crystal & space group & system & method & result & observed \\
\hline
ZrO2 & - & (100) film, about 10 Å thick & DFT-PBEsol & lattice constant a 3.578 Å; b lattice parameter 3.578 Å; mean nearest-neighbour (NN) spacing 2.027 Å; distance between the outermost atomic planes 9.784 Å & - \\
spinel MgRh$_{2}$O$_{4}$ & Fd$\bar{3}$m, cubic & - & DFT-PBEsol & lattice constant a 8.563 Å & a = 8.53 Å (powder) \\
Pd$_{3}$NiGe$_{2}$Si$_{2}$ & Pm, monoclinic & - & DFT-PBEsol & lattice constant a 5.536 Å; b lattice parameter 3.477 Å; lattice parameter c 6.048 Å; mass density 8.264 g/cm3; mean nearest-neighbour (NN) spacing 2.401 Å; average distance d$_{avg}$ from Ni to the 6 nearest atoms 2.419 Å & - \\
willemite-II silicon nitride & I$\bar{4}$3d, cubic & $\mathrm{Ce_{Si}}$ defect, sublattice concentration 1/12 & DFT-PBEsol & lattice constant a 6.588 Å; average of the 4 shortest interatomic distances from the doping site 2.174 Å; relative change in volume per atom 6.242 % & - \\
molybdenum ditelluride & P2$_{1}$/m, monoclinic & - & PBE+D3(BJ) & lattice constant a 6.332 Å; b lattice parameter 3.460 Å; lattice parameter c 13.20 Å; mass density 8.085 g/cm3; mean nearest-neighbour (NN) spacing 2.722 Å; interaxial angle β in the conventional cell 94.20 deg & a = 6.328, b = 3.477 Å (1T' monoclinic, 300 K, monoclinic setting, neutron powder diffraction, on the paper's own axes), density = 7.67 g/cm³ (β, monoclinic) \\
HfIrSi2 & Pmn21 & - & DFT-PBE & lattice constant a 4.039 Å; b lattice parameter 5.773 Å; lattice parameter c 5.281 Å; mass density 11.51 g/cm3; mean nearest-neighbour (NN) spacing 2.551 Å; smallest interatomic separation 2.472 Å & - \\
beta-gold monoselenide & - & $\mathrm{Zn_{Au}}$ defect (4-fold site), sublattice concentration 1/16 & PBE+D3(BJ) & lattice constant a 7.644 Å; b lattice parameter 3.744 Å; lattice parameter c 6.507 Å; average of the 4 shortest interatomic distances from the doping site 2.528 Å; relative change in volume per atom -1.611 % & - \\
Ga$_{3}$Al$_{2}$P$_{2}$As$_{3}$ & R3m, rhombohedral & - & DFT-PBE & lattice constant a 3.994 Å; lattice parameter c 48.90 Å & - \\
rock-salt hafnium nitride & Fm$\bar{3}$m, cubic & - & DFT-PBEsol & lattice constant a 4.502 Å; mass density 14.01 g/cm3; mean nearest-neighbour (NN) spacing 2.251 Å; average distance d$_{avg}$ from Hf to the 6 nearest atoms 2.251 Å & a = 4.525 Å (rock-salt), density = 13.9 g/cm³ (cubic) \\
6H-zinc sulphide & - & - & DFT-r2SCAN & lattice constant a 3.805 Å; lattice parameter c 18.69 Å & a = 3.82, c = 18.72 Å (6H) \\
HfSnS4 & Imma & - & DFT-PBEsol & lattice constant a 7.199 Å; b lattice parameter 7.296 Å; lattice parameter c 10.40 Å; mass density 5.171 g/cm3; mean nearest-neighbour (NN) spacing 2.540 Å; smallest interatomic separation 2.526 Å & - \\
InAl$_{2}$As$_{3}$ & Imm2, orthorhombic & $\mathrm{Se_{As}}$ defect (next to 3 Al and 1 In), 16.7% Se doping & DFT-PBE & lattice constant a 4.156 Å; b lattice parameter 12.67 Å; lattice parameter c 5.903 Å; average of the 4 shortest interatomic distances from the doping site 2.638 Å; relative change in volume per atom 2.408 % & - \\
ε-titanium monoxide & - & - & DFT-PBE & lattice constant a 5.023 Å; lattice parameter c 2.877 Å; mass density 5.061 g/cm3; mean nearest-neighbour (NN) spacing 2.021 Å; smallest interatomic separation 1.976 Å & a = 4.994, c = 2.877 Å (single crystal, X-ray diffraction); TiO (cubic, Fm-3m): density = 4.93 g/cm³ \\
skutterudite LaOs$_{4}$As$_{12}$ & - & $\mathrm{Zn_{As}}$ defect, sublattice concentration 1/24 & DFT-r2SCAN & lattice constant a 8.590 Å; average of the 4 shortest interatomic distances from the doping site 2.633 Å; relative change in volume per atom 0.468 % & - \\
CoAg$_{2}$Al$_{5}$ & P$\bar{3}$m1, trigonal & $\mathrm{Zn_{Al}}$ defect (next to 3 Ag and 9 Al), sublattice concentration 1/20 & DFT-PBE & lattice constant a 2.887 Å; lattice parameter c 17.32 Å; average of the 12 shortest interatomic distances from the doping site 2.858 Å; relative change in volume per atom -0.300 % & - \\
Bi$_{3}$TeSe$_{2}$ & P3m1, trigonal & - & rev-vdW-DF2 & lattice constant a 4.317 Å; lattice parameter c 23.38 Å & - \\
CuPt-ordered GaAlAs$_{2}$ & R3m, rhombohedral & $\mathrm{Si_{Ga}}$ defect, sublattice concentration 1/7 & DFT-PBE & lattice constant a 4.061 Å; lattice parameter c 19.90 Å; average of the 4 shortest interatomic distances from the doping site 2.432 Å; relative change in volume per atom 0.207 % & - \\
IrWO$_{5}$ & Pm, monoclinic & - & DFT-PBE & lattice constant a 3.958 Å; b lattice parameter 3.803 Å; lattice parameter c 6.543 Å; mass density 8.068 g/cm3; mean nearest-neighbour (NN) spacing 1.907 Å; average distance d$_{avg}$ from Ir to the 6 nearest atoms 1.985 Å & - \\
GeSi3O8 & C2 & - & DFT-r2SCAN & lattice constant a 7.057 Å; b lattice parameter 7.050 Å; lattice parameter c 6.928 Å & - \\
Lu2Zn17 & R-3m & Al substituting for Zn (10-fold site), 1 in 34 & DFT-PBEsol & lattice constant a 8.751 Å; lattice parameter c 12.88 Å; average of the 10 shortest interatomic distances from the doping site 2.592 Å; relative change in volume per atom 0.350 % & - \\
diamond-cubic germanium & Fd$\bar{3}$m, cubic & $\mathrm{B_{Ge}}$ defect, sublattice concentration 1/32 & DFT-PBE & lattice constant a 5.698 Å; average of the 4 shortest interatomic distances from the doping site 2.155 Å; relative change in volume per atom -3.561 % & - \\
MgZnO2 & Pm & N substituting for O (site 3 of 6), 1 in 12 & DFT-PBEsol & lattice constant a 5.216 Å; b lattice parameter 3.004 Å; lattice parameter c 7.356 Å; average of the 6 shortest interatomic distances from the doping site 2.113 Å; relative change in volume per atom 0.634 % & - \\
PtNiAl$_{2}$ & Pmmm, orthorhombic & - & DFT-PBE & lattice constant a 2.984 Å; b lattice parameter 3.021 Å; lattice parameter c 5.957 Å; mass density 9.513 g/cm3; mean nearest-neighbour (NN) spacing 2.563 Å; smallest interatomic separation 2.530 Å & - \\
W$_{2}$MoSi$_{6}$ & Immm, orthorhombic & $\mathrm{Zn_{Si}}$ defect (next to 1 Mo, 5 Si and 4 W), sublattice concentration 1/18 & DFT-PBE & lattice constant a 3.219 Å; b lattice parameter 7.932 Å; lattice parameter c 9.660 Å; average of the 10 shortest interatomic distances from the doping site 2.651 Å; relative change in volume per atom 0.573 % & - \\
hcp cadmium & - & $\mathrm{Ga_{Cd}}$ defect, sublattice concentration 1/36 & DFT-PBEsol & lattice constant a 2.912 Å; lattice parameter c 5.719 Å; average of the 12 shortest interatomic distances from the doping site 3.105 Å; relative change in volume per atom -0.046 % & - \\
TaWTe$_{4}$ & P$\bar{6}$m2, hexagonal & $\mathrm{Sb_{Te}}$ defect (next to 3 Ta), 25% Sb doping & rev-vdW-DF2 & lattice constant a 3.470 Å; lattice parameter c 14.72 Å; average of the 3 shortest interatomic distances from the doping site 2.969 Å; relative change in volume per atom -3.095 % & - \\
ZrTa2C3 & Pmmn & N substituting for C (next to 2 Ta and 4 Zr), 8.33% N & DFT-r2SCAN & lattice constant a 3.207 Å; b lattice parameter 4.532 Å; lattice parameter c 9.628 Å; average of the 6 shortest interatomic distances from the doping site 2.305 Å; relative change in volume per atom -0.496 % & - \\
Pb$_{6}$SSe$_{5}$ & C2/m, monoclinic & - & DFT-PBE & lattice constant a 22.72 Å; b lattice parameter 4.372 Å; lattice parameter c 7.574 Å; interaxial angle β in the conventional cell 109.5 deg & - \\
delta-Pd$_{2}$Al$_{3}$ & - & $\mathrm{Cd_{Al}}$ defect (6-fold site), sublattice concentration 1/18 & DFT-r2SCAN & lattice constant a 4.237 Å; lattice parameter c 5.189 Å; average of the 6 shortest interatomic distances from the doping site 2.671 Å; relative change in volume per atom 1.600 % & - \\
Zr$_{2}$CN & P4/mmm, tetragonal & $\mathrm{Hf_{Zr}}$ defect (next to 5 C and 1 N), 16.7% Hf doping & DFT-r2SCAN & lattice constant a 3.278 Å; lattice parameter c 13.94 Å; average of the 6 shortest interatomic distances from the doping site 2.317 Å; relative change in volume per atom -0.859 % & - \\
Zn$_{3}$Al$_{2}$S$_{6}$ & R3, rhombohedral & $\mathrm{Cl_{S}}$ defect (site 3 of 4), sublattice concentration 1/18 & DFT-r2SCAN & lattice constant a 6.592 Å; lattice parameter c 18.47 Å; average of the 3 shortest interatomic distances from the doping site 2.410 Å; relative change in volume per atom 1.844 % & - \\
CdZrN2 & R-3m & C substituting for N, 1 in 14 & DFT-PBEsol & lattice constant a 3.320 Å; lattice parameter c 16.02 Å; average of the 6 shortest interatomic distances from the doping site 2.317 Å; relative change in volume per atom 0.482 % & - \\